With MS2, we obtain for orthorhombic InVO4 a C33 of 144 GPa, a C44 of 45.8 GPa and a C66 of 35.2 GPa.

With LDA, we obtain for KSb (P2_1/c, monoclinic) a ΔHf of -0.46 eV/atom. As measured, it has a formation enthalpy of -82.42 kJ/mol (298.15 K, National Bureau of Standards selected value).

With revTPSS, we obtain for Ag3PO4 (P-43n) a theoretical lowest direct bandgap of 0.23 eV.

Calculations on cubic NaClO3 with rev-vdW-DF2 yield a cell length a of 6.570 angstrom. Experiment gives it a = 6.58 Å (G0_1 (NaClO3 type), diffraction).

With PBE+D3, we obtain for orthorhombic α-CuSCN a ΔHf of 0.21 eV/atom.

With PBE0, we obtain for perovskite KNiF3 a theoretical band gap Eg of 7.00 eV. Experiment gives it a band gap of 6.2 eV (cubic perovskite, approximate value).

With PBEsol+U, we obtain for BaEu2ZnO5 (Pnma) (remark: of the electrons alone, at long wavelengths, on the crystal relaxed again in that, with a U of 8.8 eV on Eu) a RI of 2.19 and an optical anisotropy Δn of 0.0349.

Calculations on Rh2Si (Pnma, orthorhombic) with revTPSS yield an average volume per atom of 12.9 A^3/atom.